{"compound": "ScSbSe3", "space_group": "P21/m", "method": "LDA", "me* [m₀]": 0.72}
{"compound": "Al2Si2O7", "space_group": "Fd-3m", "system": "fixed Sc2Si2O7 cell", "method": "r2SCAN", "average nearest-neighbor distance ⟨dNN⟩ [Å]": 1.856, "mean Al-site bond distance (CN = 2) [Å]": 2.014}
{"compound": "Ag5Pd5Sn2", "space_group": "Pmm2", "system": "Pmm2-type order, 58% pairs of dissimilar atoms", "method": "vdW-DF3-opt2", "remark": "doubtful: it includes the strain energy of another functional's geometry", "E − E(Pmmm order, 67% unlike pairs) [meV atom⁻¹]": 0.213}
{"compound": "Fe3Pt4Cu", "space_group": "P4/mmm", "method": "r2SCAN", "enthalpy of formation [eV atom⁻¹]": -0.31}
{"compound": "Cu3Au-type Ni3In", "method": "TPSS", "total magnetic moment per atom [Bohr magnetons per atom]": 0.20}
{"compound": "MnCu4In3", "space_group": "P3m1", "method": "PET-OMat-S (machine-learned potential)", "lowest optical phonon frequency at Γ (imaginary shown as negative) [cm-1]": 28.39}
{"compound": "AuAlSnSe4", "space_group": "I-4", "method": "MS2", "mean atomic volume [Å³ per atom]": 26.5}
{"compound": "K2Ga2IBr5", "space_group": "P1", "method": "r2SCAN", "calculated band gap [eV]": 1.66}
{"compound": "Ca2Co2SiN", "space_group": "Immm", "system": "-0.5% equibiaxial strain in (010)", "method": "PBEsol", "electronic DOS in a window of about ±0.2 eV centered on the Fermi energy [states/eV per atom]": 0.520, "strain energy per atom [meV atom⁻¹]": 0.482, "mean in-plane stress σ∥ (positive = tensile) [GPa]": -0.923}
{"compound": "KOsAlH6", "space_group": "P312", "method": "PBEsol", "bulk modulus K [GPa]": 49}
{"compound": "PbS", "space_group": "P63mc", "method": "rev-vdW-DF2", "remark": "doubtful: the gap is so narrow that the bands may be inverted", "mh* (harmonic average over directions) [m₀]": 0.243, "experimental value": "PbS (Fm-3m): hole mass = 0.1 m_e"}
{"compound": "VCrPt6", "space_group": "P-6m2", "method": "HSE06", "enthalpy of formation [eV atom⁻¹]": -0.42}
{"compound": "CuMnO2", "space_group": "P-1", "system": "+2% equibiaxial strain in (001)", "method": "SCAN", "calculated band gap [eV]": 1.03}
{"compound": "Au3Ag6Sn2Bi", "space_group": "P3m1", "system": "on the lattice of Ni3Ag6Sn2Bi", "method": "HSE06", "calculated band gap [eV]": 0.00}
{"compound": "HfTa4Mo", "space_group": "Amm2", "system": "fixed Ta4NbMo cell", "method": "TM", "electronic DOS in a window of about ±0.2 eV centered on the Fermi energy [states/eV per atom]": 1.286}
{"compound": "wolframite NiWO4", "method": "sX-LDA", "largest atomic spin magnetic moment [μ_B]": 1.820, "experimental value": "ordered moment = 2.25 μB (single crystal, for Ni, single-crystal neutron diffraction)"}